Within DFT (PBE), OsLiO$_{3}$ (R$\bar{3}$c, #167) is found to have a formation energy of -1.33 eV per atom. Within BLYP+D3(BJ), Sr$_{6}$CGeO$_{2}$ (Imm2, #44) is found to have an electron effective mass of 0.26 electron masses. 2H-MoTe2 (P63/mmc) (-1.5% biaxial strain in the (0001) plane) was studied in optB88-vdW, where its volume equals 26.0 Å³ per atom. When unstrained MoTe2 (P63/mmc) is measured, the volume is 24.96 Å³/atom (diffraction). Within DFT (PBE), zinc-blende HgTe (at the lattice parameters of CdTe) is found to have a bulk modulus of 37 GPa. As measured, unstrained HgTe (zincblende, F-43m) has a bulk modulus of 43 GPa. Within PET-MAD-S 1.6 (machine-learned potential), beta-NiAs$_{2}$ (+1.6% (001) biaxial strain, out-of-plane dimension fixed) is found to have an energy relative to the unstrained cell of 6.933 meV/atom and a mean in-plane stress, positive in tension of 4.104 GPa. Cd6SSe2Te3 (P3m1) was studied in PET-OMat-S (machine-learned potential), where its formation energy equals -0.52 eV per atom. Within rSCAN, CrWTaC (P3m1, #156) is found to have a density of states within about 0.4 eV of the Fermi level of 0.729 states/eV per atom. Within DFT-LDA, In6Ga2Se5S3 (Pm) (-0.8% biaxial strain in the (001) plane) is found to have a hole mass (harmonic mean over directions) of 0.188 m_e, an energy relative to the unstrained cell of 0.979 meV/atom and a mean in-plane stress, positive in tension of -0.757 GPa. Within DFT (PBE), SnSiO$_{4}$ (C2, #5) (uniaxial [100] strain of -2%) is found to have a volume of 18.5 Å³ per atom. W3Mn (R-3m) was studied in PET-OMat-S (machine-learned potential), where its volume equals 15.2 Å³ per atom. RuSi$_{2}$ (Fm$\bar{3}$m, #225) (at the lattice parameters of CoSi$_{2}$) was studied in MACE-MPA-0 (machine-learned potential), where its elastic constant C11 equals 195.6 GPa, its elastic constant C12 equals 285.9 GPa and its elastic constant C44 equals -5.91 GPa. Al$_{2}$Ta$_{3}$Ti$_{3}$C$_{4}$ (P$\bar{3}$m1, #164) (sheared by +4.5% between the [1$\bar{1}$00] and [0001] axes) was studied in DFT (PBEsol), where its mean distance to the nearest neighbour equals 2.214 Å, its shortest distance from Ta to its first shell of neighbours equals 2.124 Å and its longest distance from Ta to its first shell of neighbours equals 2.232 Å. CO$_{2}$ (Fd$\bar{3}$m, #227) was studied in DFT (PBE), where its calculated smallest direct gap equals 3.963 eV. α-Ti was studied in AM05, where its volume equals 16.9 Å³ per atom. Experiment gives it a volume of 17.64 Å³/atom (diffraction). Al$_{4}$PAs$_{3}$ (Pmm2, #25) was studied in PET-MAD-S 1.6 (machine-learned potential), where its lowest optical phonon at the zone centre (negative if imaginary) equals 89.58 cm⁻¹. δ-Ni$_{2}$Si (uniaxial [100] strain of +3%) was studied in DFT (PBEsol), where its calculated band gap equals 0.00 eV. When unstrained Ni2Si (Pnma) is measured, the band gap is 0 eV (metallic, no gap). Within HSE06 hybrid DFT, cubic perovskite TiBaO$_{3}$ (sheared by +3.6% between the [001] and [110] axes) is found to have a calculated band gap of 3.08 eV. Experimentally, unstrained TiBaO3 (Pm-3m) has a band gap of 3.41 eV (thermal gap from high-temperature equilibrium conductivity (above 600 C), conductivity minimum vs PO2). ReMoS$_{4}$ (Pmma, #51) was studied in DFT-LDA, where its density of states within about 0.4 eV of the Fermi level equals 0.410 states/eV per atom. Within DFT (PBEsol), Ti$_{4}$TaC$_{5}$ (R$\bar{3}$m, #166) (uniaxial [0001] strain of -1.5%) is found to have a calculated band gap of 0.00 eV. Within DFT (PBE), Sn$_{4}$CuAg$_{11}$ (Pmm2, #25) (-1.2% isotropic strain within the (001) plane) (remark: doubtful) is found to have an energy relative to the unstrained cell of 1.930 meV/atom. Within PET-MAD-S 1.6 (machine-learned potential), fluorite-type LaH$_{2}$ (remark: without LO-TO splitting) is found to have a highest zone-center phonon of 932 cm⁻¹. NbCrPbBaO$_{6}$ (F$\bar{4}$3m, #216) was studied in PET-OMat-S (machine-learned potential), where its lowest optical phonon at the zone centre (negative if imaginary) equals -36.50 cm⁻¹. An atomically thin sheet of CuCl$_{2}$ (in-plane uniaxial ε = -3%, ⊥ shortest lattice translation) was studied in r2SCAN meta-GGA (remark: doubtful), where its magnetic moment equals 0.33 μB per atom. spinel Cr$_{2}$CuSe$_{4}$ was studied in SCAN (remark: doubtful: it includes the strain energy of another functional's geometry), where its formation energy equals -0.67 eV per atom.